DFT results

AgNiF3 in Pnma was studied in r²SCAN+U fit to orders, Monte Carlo, where its Néel temperature from energy mapping equals 138 K.
KCoO2 in I-42d was studied in r²SCAN+U fit to orders, Monte Carlo, where its Néel temperature from energy mapping equals 678 K.
rubidium nickel trifluoride in P63/mmc (transition: Néel) was studied in r²SCAN+U fit to orders, Monte Carlo, where its Néel temperature from energy mapping equals 78 K.
Measurements on FeOF (P42/mnm) find a Néel temperature of 317 K. Within r²SCAN+rVV10 fit to orders, Monte Carlo, iron(III) oxyfluoride in Pca21 (transition: Néel) is found to have a Néel temperature from energy mapping of 716 K.
When NaFeO2 (Pna21) is measured, the Néel temperature is 723 K (β, weak ferromagnetism sets in at same temperature). sodium ferrite in Pna21 (transition: Néel) was studied in r²SCAN+U fit to orders, Monte Carlo, where its Néel temperature from energy mapping equals 709 K.
HgFeF5 in Immm was studied in r²SCAN+U fit to orders, Monte Carlo, where its Néel temperature from energy mapping equals 39 K.
When Fe(SO4)F (C2/c) is measured, the Néel temperature is 100 K (by magnetic susceptibility). Within r²SCAN+U fit to orders, Monte Carlo, iron(III) sulfate fluoride in C2/c (transition: Néel) is found to have a Néel temperature from energy mapping of 114 K.
Rb2FeCl4 in I4/mmm was studied in r²SCAN+U+rVV10 fit to orders, Monte Carlo, where its Néel temperature from energy mapping equals 66 K.
KNiBr3 in I4/mcm was studied in r²SCAN+rVV10 fit to orders, Monte Carlo, where its Néel temperature from energy mapping equals 538 K.
In experiments on CoF3 (R-3c), the Néel temperature is 460 K (Mössbauer spectroscopy). Within r²SCAN+U fit to orders, Monte Carlo, CoF3 in Pnma is found to have a Néel temperature from energy mapping of 400 K.
Within r²SCAN+U fit to orders, Monte Carlo, magnesium nickel oxide (MgNi2O4) in Imma (transition: Néel) is found to have a Néel temperature from energy mapping of 293 K.
In the lab, Rb2MnCl4 (I4/mmm) shows a Néel temperature of 56.5 K (K2NiF4 type, susceptibility and spin-flop). Rb2MnCl4 in I4/mmm was studied in r²SCAN+U fit to orders, Monte Carlo, where its Néel temperature from energy mapping equals 44 K.
Within r²SCAN+U fit to orders, Monte Carlo, cesium cobalt palladium fluoride (Cs2CoPdF6) in P4/mmm is found to have a Néel temperature from energy mapping of 534 K.
Within r²SCAN+U fit to orders, Monte Carlo, V4HO5 in C2 (transition: Néel) is found to have a Néel temperature from energy mapping of 371 K.
Cs2MnCl5 in P4/mmm (transition: Néel) was studied in r²SCAN+U+rVV10 fit to orders, Monte Carlo, where its Néel temperature from energy mapping equals 57 K.
manganese titanium oxide (Mn3Ti3O8) in P21/c (transition: Néel) was studied in r²SCAN+U fit to orders, Monte Carlo, where its Néel temperature from energy mapping equals 71 K.